Computed values

| Formula | Space group | Case | Theory | Atomic volume [Å³/atom] | observed |
|---|---|---|---|---|---|
| BaMgIn3 | I-4m2 | - | PET-OMAD-S (machine-learned potential) | 29 | - |
| rhombohedral lanthanum copper selenide LaCuSe2 | R-3m, #166 | - | hybrid DFT (HSE06) | 34 | LaCuSe2 (P21/c): volume 23.06 Å³/atom (diffraction) |
| monoclinic silver indium antimonide AgIn4Sb | C2/m, #12 | - | DFT (PBEsol) | 24 | - |
| MgBeCu2F8 | P-1 | - | DFT (r2SCAN) | 10 | - |
| cubic zinc monosulfide | - | - | DFT-LDA | 19 | volume 19.84 Å³/atom (diffraction) |
| MnAu2Ga | Fm-3m | - | HSEsol | 16 | - |
| rhombohedral ordered AlP0.25As0.5Sb0.25 | R3m, #160 | +2% uniaxial strain along [0001] | DFT-LDA | 24 | - |
| trigonal calcium rhodium platinum oxide CaRhPtO6 | P312, #149 | - | optB88-vdW | 13 | - |
| tetragonal V4Rh4Zn3In intermetallic | I4mm, #107 | - | PET-MAD-S 1.6 (machine-learned potential) | 14 | - |
| Pt2RhCu3 | P4/mmm | - | DFT (r2SCAN) | 13 | - |
| B2 RhHf | - | - | hybrid DFT (HSE06) | 17 | volume 16.80 Å³/atom (diffraction) |
| trigonal ordered In0.75Ga0.25P0.5As0.5 | P3m1, #156 | - | mBEEF | 26 | - |